Simulation summary

[r²SCAN+U] Na4CrO5 (space group P1, no. 1): volume = 14.4 Å³ per atom
[r²SCAN] B2 CoAl, (110) slab: work function = 4.99 eV
[HSE06 fit to orders, Monte Carlo] orthorhombic CrVO4 (space group Cmcm), transition: Néel: Néel temperature by the fit to orders in HSE06 = 29 K [lab value: Néel temperature = 51 K]
[r²SCAN] MnIr2Al4 (space group R-3m, no. 166): volume = 14.9 Å³ per atom
[r²SCAN] ZnCr2O4 (space group Fd-3m): energy of formation = -2.28 eV per atom [lab value: formation enthalpy = -1539 kJ/mol (third-law analysis of published high-temperature equilibria)]
[r²SCAN] Sr3CaRhO6 (space group R-3c): volume = 14.2 Å³ per atom
[r²SCAN] PbAl2O4 (space group Ama2, no. 40): density = 5.42 g/cm³, energy above competing phases = 6 meV/atom, cohesive energy = 5.77 eV/atom [lab value: PbAl2O4 (P21): density = 5640 kg/m³]
[r²SCAN+rVV10] orthorhombic KCaCl3: calculated band gap = 6.38 eV